DFT results

[HISS] GeI2 (R-3m): theoretical smallest direct gap = 2.888 eV, hole mass (harmonic mean over directions) = 1.424 m_e [observed: GeI2 (P-3m1): band gap = 2.59 eV (optical measurement)]
[HSEsol] SrIn2P2 (R-3m, rhombohedral): theoretical smallest direct gap = 0.748 eV
[HSE06 hybrid DFT] CuGeSiP3 (010) surface (Cm, monoclinic), 7.5 Å film: theoretical smallest direct gap = 0.599 eV
[HISS] Ac2S2Te (P-3m1), (10-11) surface, 11.1 Å film: theoretical smallest direct gap = 1.823 eV
[DFT-LDA] CdHg4Se2Te3 (R3m), (11-20) surface, 4.5 Å film: theoretical smallest direct gap = 1.665 eV
[r2SCAN+D3(BJ)] HfTiPt2Se8 (C2, monoclinic), isolated sheet, 1 layer: theoretical smallest direct gap = 1.054 eV
[BEEF-vdW] fluorite-type HgF2 (110) surface, 15.7 Å film: theoretical smallest direct gap = 1.247 eV
[DFT-LDA] ScSiTe3 (P-31m, trigonal), isolated sheet, 1 layer: theoretical smallest direct gap = 0.926 eV
[HSE06 hybrid DFT] Ag2TlAsS4 (010) surface (I222, orthorhombic), 10.2 Å film: theoretical smallest direct gap = 2.465 eV
[HISS+SOC] WMoS2Se2 (P2/m, monoclinic), isolated sheet, 3 layers: theoretical smallest direct gap = 1.912 eV [observed: WMoS2Se2 (alloy, P63/mmc): optical gap = 1.74 eV (nanostructure, UV-Vis absorbance)]
[HISS] YScInN3 (001) surface (P4/nmm, tetragonal), 13.9 Å film: theoretical smallest direct gap = 2.192 eV
[HISS] AlBP2 (100) surface (Pmn2_1, orthorhombic), 8.6 Å film: theoretical smallest direct gap = 2.739 eV
[HSE06 hybrid DFT] CuGaOS (P21/c): theoretical smallest direct gap = 1.164 eV
[HSE06 hybrid DFT] Ca2BN2Cl (Pnma), (001) surface, 13.4 Å film: theoretical smallest direct gap = 0.659 eV [observed: bulk Ca2BN2Cl (Pnma): band gap = 3.99 eV (powder, diffuse reflectance)]
[HISS] CdZn3S4 (11-20) surface (R3m, rhombohedral), 5.8 Å film: theoretical smallest direct gap = 3.839 eV [observed: Cd0.25Zn0.75S (alloy, P63mc): band gap = 3.2 eV (film, optical absorption)]
[HSE06 hybrid DFT] La6PAs5 (010) surface (C2/m, monoclinic), 12.9 Å film: theoretical smallest direct gap = 0.571 eV
[HISS] CsK2Br3 (010) surface (Immm, orthorhombic), 6.9 Å film: theoretical smallest direct gap = 5.867 eV
[HSEsol] LiSn3BiTe5 (11-20) surface (R3m, rhombohedral), 6.6 Å film: theoretical smallest direct gap = 0.776 eV
[HSE06@PBE] Ga2AlP3 (C2), (100) surface, 17.3 Å film: theoretical smallest direct gap = 1.841 eV
[HSE06 hybrid DFT] FeSbSe (010) surface (P2_1/c, monoclinic), 12.1 Å film: theoretical smallest direct gap = 1.223 eV
[HSE03] Y2OS2 (001) surface (P2_1/c, monoclinic), 6.7 Å film: theoretical smallest direct gap = 3.269 eV
[rVV10] Mo5Se8Te2 (Cm, monoclinic): theoretical smallest direct gap = 1.219 eV
[HSE06 hybrid DFT] Pb2CdS3 (001) surface (Immm, orthorhombic), 12.1 Å film: theoretical smallest direct gap = 2.005 eV
[HISS] AgCuF6 (11-20) surface (R-3, rhombohedral), 5.2 Å film: theoretical smallest direct gap = 2.892 eV, largest spin moment on one atom = 0.087 μB
[r2SCAN meta-GGA] HfZrSn2S8, (100) surface slab, about 12 Å thick, with Te for the outermost S (remark: doubtful: the gap is so narrow that the bands may be crossed or inverted): theoretical smallest direct gap = 0.130 eV
[HSE06 hybrid DFT] GaAl2P3 (010) surface (Cmc2_1, orthorhombic), 10.0 Å film: theoretical smallest direct gap = 2.512 eV
[HSE06 hybrid DFT] KAuCl2 (100) surface (C2/m, monoclinic), 8.1 Å film: theoretical smallest direct gap = 5.279 eV
[HISS] Mg2Zn3S5 (I-4m2, tetragonal): theoretical smallest direct gap = 4.195 eV
[r2SCAN meta-GGA] Cs2TlVSe4 (100) surface (I-42m, tetragonal), 4.2 Å film: theoretical smallest direct gap = 1.927 eV
[rVV10] Bi2Sb2Se3Te3 (P2/m, monoclinic), isolated sheet, 2 layers: theoretical smallest direct gap = 0.380 eV
[HSE06 hybrid DFT] Cs2LuAgF6 (Fm-3m, cubic): theoretical smallest direct gap = 5.479 eV
[HSE06 hybrid DFT] MgCdSeTe (Cc), (010) surface, 17.6 Å film: theoretical smallest direct gap = 2.580 eV